Simulation summary

At the r2SCAN meta-GGA level, a Cr atom occupying a Mo lattice site (next to 6 Se) in a sheet of Mo2NbSe4Te2 (substitution level 1/6) (remark: doubtful: the cells may differ in a second way, such as a distortion that only some of them made, so their differences needn't come from the stated change) shows a work function Φ of 5.36 eV.
At the DFT (PBEsol) level, Te substituting for P in K3InP2 (C2/c) (1 in 8) (remark: doubtful: the moment doesn't fit the electron count, so bands are partly filled on this k-mesh) shows a net spin magnetization integrated over the cell of 0.554 Bohr magnetons and a largest local spin magnetic moment μ_spin of 0.035 Bohr magnetons.
At the SevenNet-0 (machine-learned potential) level, Cd3Zr (No. 221) shows a volume of 21.8 Å3/atom. As measured, Cd3Zr (P4/mmm) has a volume of 20.99 Å³/atom (diffraction).
At the r2SCAN meta-GGA level, a Nb atom occupying a Sc lattice site in thortveitite (scandium disilicate) (substitution level 1/6) shows a substitutional energy of 4.78 eV.
According to DFT-LDA, AlPd2 (0 0 1) (No. 62) (film thickness 7.8 Å) (remark: doubtful: it includes the strain energy of another functional's geometry) has a surface energy per unit area of 2.04 J m-2.
At the HSE06 hybrid DFT level, a neutral missing Cu atom in Cu2AgCl4 (No. 111) (28 atoms/cell) shows a net spin magnetization integrated over the cell of 5 Bohr magnetons.
According to DFT (PBEsol), the neutral In self-interstitial in InIr2O6 (No. 162) (27 atoms/cell) has a density of electronic states g(E) within roughly 0.4 eV on either side of the Fermi level of 0.535 states/eV per atom, a net spin magnetization integrated over the cell of 0.000 Bohr magnetons and a largest local spin magnetic moment μ_spin of 0.000 Bohr magnetons.
At the PBE0 level, chalcopyrite copper gallium diselenide shows a theoretical bandgap of 2.01 eV. Measurements on it find a band gap of 1.68 eV (chalcopyrite).
At the r2SCAN meta-GGA level, a neutral H interstitial in La8As3PSe4 (R-3m) (32-atom cell, from the pure elements) shows a formation energy E_f of 0.00 eV.
According to HSE06+D3(BJ), Fe substituting for Ga (site 1 of 6) in Ga6TeSe5 (P3m1) (1 in 18) (remark: doubtful) has a theoretical largest Eg near the Fermi energy of 0.533 eV.
According to HSE06 hybrid DFT, a neutral missing Sr atom (site 1 of 2) in PdSrTe (No. 187) (vs. pure elements, 36 atoms/cell) (remark: doubtful: it includes the strain energy of another functional's geometry) has a formation energy E_f of 3.64 eV.
According to rVV10, a neutral missing S atom (site 2 of 6) in PtSnNbS6 (No. 156) (vs. pure elements, 36 atoms/cell) has a formation energy E_f of 1.38 eV.
At the HSE06 hybrid DFT level, ZrHfGe2 (0 1 0) (No. 26) (film thickness 16.0 Å) (remark: doubtful: it includes the strain energy of another functional's geometry) shows a surface energy per unit area of 2.29 J m-2.
According to r2SCAN meta-GGA, Au substituting for Mn in L12 MnNi3 (Pm-3m) (1 in 8) has a substitutional energy of 1.74 eV.
According to r2SCAN meta-GGA, anti-rutile dititanium nitride (0 0 1) (film thickness 6.0 Å) has a surface energy per unit area of 2.85 J m-2.
At the BEEF-vdW level, a film with its surfaces parallel to the (110) planes of InFeZr2 (around 9 Å in thickness, indices relative to the ordered structure's axes, outermost In exchanged for Sn) shows a work function Φ of 4.05 eV.
At the HSEsol level, Sc4N2Se3 (C2/m) shows a theoretical bandgap of 2.20 eV.
According to HSE06 hybrid DFT, Cs2SnHg2Te4 (P-1) has a theoretical largest Eg near the Fermi energy of 0.687 eV and a theoretical E_LUMO − E_HOMO of 0.687 eV.
At the N12 level, a neutral missing Ga atom in Ga3IrTa2 (No. 194) (36 atoms/cell) (remark: doubtful: the average over energy may be far from the value at the Fermi level itself, and can even change the other way) shows a density of electronic states g(E) within roughly 0.4 eV on either side of the Fermi level of 0.544 states/eV per atom.
According to DFT (PBEsol), the (001) surface of FeNb2O6 (C2/m) (11.9 Å film) has a magnetization M of 0.44 μB/atom.
According to r2SCAN meta-GGA, a sheet of WSeTe (Pmmn) (2 layers) has a conduction band minimum below the vacuum level of 3.75 eV.
At the mBEEF level, a two-dimensional structure of AgBSe2 shows a conduction band minimum below the vacuum level of 4.09 eV.
According to HSE06 hybrid DFT, Ti3N4 (titanium(IV) nitride) (No. 62) has a theoretical bandgap of 0.94 eV. In experiments on Ti3N4 (phase not stated), the optical gap is 0.93 eV.
According to r2SCAN+D3(BJ), a Cd atom occupying a Mg lattice site in Cu2ScMg (No. 225) (substitution level 1/8) has a substitutional energy of -0.01 eV.
At the vdW-DF2 level, a sheet of BiSF (Pnma) (2 layers) shows an ionisation energy of 6.40 eV.
According to DFT (PBEsol), PrRu2P2 (I4/mmm) has a length of lattice vector a of 4.027 Å, a c of 9.648 Å, a ρ of 8.595 g/cm³, an average nearest-neighbor distance of 2.494 Å and a minimum atomic pair distance r_min of 2.343 Å.
According to r2SCAN meta-GGA, Ga2Ta5Si (No. 69) has a length of lattice vector a of 9.360 Å, a b of 9.360 Å and a c of 11.96 Å.
According to r2SCAN+D3(BJ)-ATM, Bi2HgRb2Cs2 (11-20) (No. 166) (film thickness 15.9 Å) has a surface energy per unit area of 0.25 J m-2.
According to DFT-LDA, a film with its surfaces parallel to the (100) planes of ZrMgSb (around 11 Å in thickness, indices relative to the ordered structure's axes, outermost Mg exchanged for In) has a density of electronic states g(E) within roughly 0.2 eV on either side of the Fermi level of 0.577 states/eV per atom.
According to DFT-LDA, the (110) surface of TiCrIrZn (F-43m) (10.7 Å film) has a magnetization M of 0.64 μB/atom.
At the PET-OMat-S (machine-learned potential) level, a neutral missing As atom (site 3 of 3) in CuPt3Ca2As4 (No. 115) (vs. pure elements, 30 atoms/cell) shows a formation energy E_f of 2.13 eV.
According to MS0, a neutral Br vacancy in RbO4Br (Pnma) (48-atom cell, from the pure elements) (remark: doubtful: it includes the strain energy of another functional's geometry) has a formation energy E_f of 0.43 eV.